When orthorhombic Ta2Nb3Pt (Cmmm) is calculated with DFT (PBEsol), the volume is 17.0 Å³ per atom.

We ran r²SCAN+D3(BJ) on trigonal AlGeTe3 (P-31m) and found that its volume is 29.7 Å³ per atom.

When rhombohedral YCuAl4Ge2 (R-3m) is calculated with r²SCAN+SOC, the volume is 18.7 Å³ per atom.

When Cr3C2 (Cmcm) (+3% biaxial strain in the (001) plane) is calculated with PET-MAD-S 1.6 (machine-learned potential), the volume is 9.2 Å³ per atom. Measurements on unstrained Cr3C2 (Pnma) find a volume of 8.98 Å³/atom (diffraction).

We ran HSE06 hybrid DFT on orthorhombic NbPd6Cu (Amm2) (+3% biaxial strain in the (010) plane) and found that its volume is 15.4 Å³ per atom.

When beta-Ga2O3 (C2/m) is calculated with GFN1-xTB (tight binding), the volume is 11.2 Å³ per atom. In experiments on Ga2O3 (C2/m), the volume is 10.44 Å³/atom (273 K, diffraction).

When tetragonal Mg2HfAl (P4/mmm) is calculated with HSE06 hybrid DFT, the volume is 19.6 Å³ per atom.

We ran PET-OMat-S (machine-learned potential) on monoclinic Mo2WCo3AlGe2 (Pm) and found that its volume is 13.5 Å³ per atom.

We ran r2SCAN meta-GGA on tialite (Al2TiO5) (+2% uniaxial strain along [001]) and found that its volume is 10.3 Å³ per atom.

We ran DFT (PBEsol) on rhombohedral Al7PN2Sb4 (R3m) and found that its volume is 21.9 Å³ per atom.

We ran DFT (PBEsol) on orthorhombic MgHg4Zn2Se7 (Imm2) and found that its volume is 26.6 Å³ per atom.

When triclinic VN4 (P-1) is calculated with r²SCAN+D3(BJ) (remark: not the ground state), the volume is 8.4 Å³ per atom.

We ran DFT (PBEsol) on tetragonal MgIr2CoC (P4/mmm) and found that its volume is 12.3 Å³ per atom.

When triclinic C7H3ClN2O2 (P-1) (at 3 GPa) is calculated with SevenNet-0+D3(BJ) (machine-learned potential), the volume is 10.3 Å³ per atom. As measured, C7H3ClN2O2 (P-1) at ambient pressure has a volume of 12.91 Å³/atom (294 K, diffraction).

When trigonal In4B2P3As3 (P3m1) is calculated with SCAN, the volume is 22.0 Å³ per atom.

We ran HSE03 on rhombohedral Cu4ZnGa3 (R-3m) and found that its volume is 13.6 Å³ per atom.